r2SCAN run on Cu8GaGe2 (space group Immm) finished: K_0 = 130 GPa
HSE06+D3 run on CO2 (space group Pnma), at 1.5 GPa finished: cell parameter a = 8.786 Å, b = 5.039 Å, c-axis length = 3.614 Å, density ρ = 1.827 g/cm^3, average nearest-neighbor distance ⟨d_NN⟩ = 1.161 Å, shortest bond length from C to its first coordination sphere = 1.161 Å [experiment: CO2 (solid, Pa-3) at ambient pressure: density 1.627 g/cm³ (143 K)]
HSE06 run on AgCu2GaTe4 (space group I-42m), +2% biaxial strain in the (001) plane, other dimensions held finished: calculated energy gap = 0.0 eV
PBE+U run on Mn2NiWO6 (space group R3) finished: enthalpy of formation = -2.0 eV/atom
r2SCAN run on Zr2CoNi (space group Amm2), ε_[001] = -3%, uniaxial finished: electronic DOS in a window of about ±0.2 eV centered on the Fermi energy = 0.803 states/eV per atom, average v_F = 3.163 10⁵ m/s, total energy per atom referenced to zero strain = 3.080 meV/atom, applied uniaxial stress (σ > 0 for tension) = -1.899 GPa
HSEsol run on Ni8Ga (space group I4/mmm) finished: net magnetization = 0.6 Bohr magnetons per atom
rVV10 run on C20H12Cl2N4O4 (space group Cc) finished: density ρ = 1.666 g/cm^3, average nearest-neighbor distance ⟨d_NN⟩ = 1.202 Å, cell parameter a = 10.62 Å, b = 9.313 Å, c-axis length = 18.07 Å, cell angle beta (conventional cell) = 98.60 degrees [experiment: a = 11.26, b = 9.261, c = 18.389 Å (single crystal, 293 K, single-crystal diffraction, on the paper's own axes)]
revTPSS run on Y2ScInN (space group P4/mmm) finished: enthalpy of formation = -1.1 eV/atom
evGW0@r2SCAN run on K6H4ClF (space group C2/m) finished: calculated energy gap = 6.7 eV
HSE06 run on Ti2W2C3 (space group R-3m) finished: volume per atom = 11 Å³/atom
revM06 run on anatase (TiO2) finished: threshold energy for strong absorption (10 per micrometer) = 6.186 eV, reflectance at 589 nm = 12.79 %, optical constant n at 589 nm = 2.113, extinction coefficient at 589 nm = 0.000, optical constant n at 193 nm = 2.943, extinction coefficient at 193 nm = 0.275 [experiment: refractive index 2.6 (anatase, at 589 nm, single listed index)]
BEEF-vdW run on Ag2PtCu4Al3 (space group P3m1) finished: calculated energy gap = 0.0 eV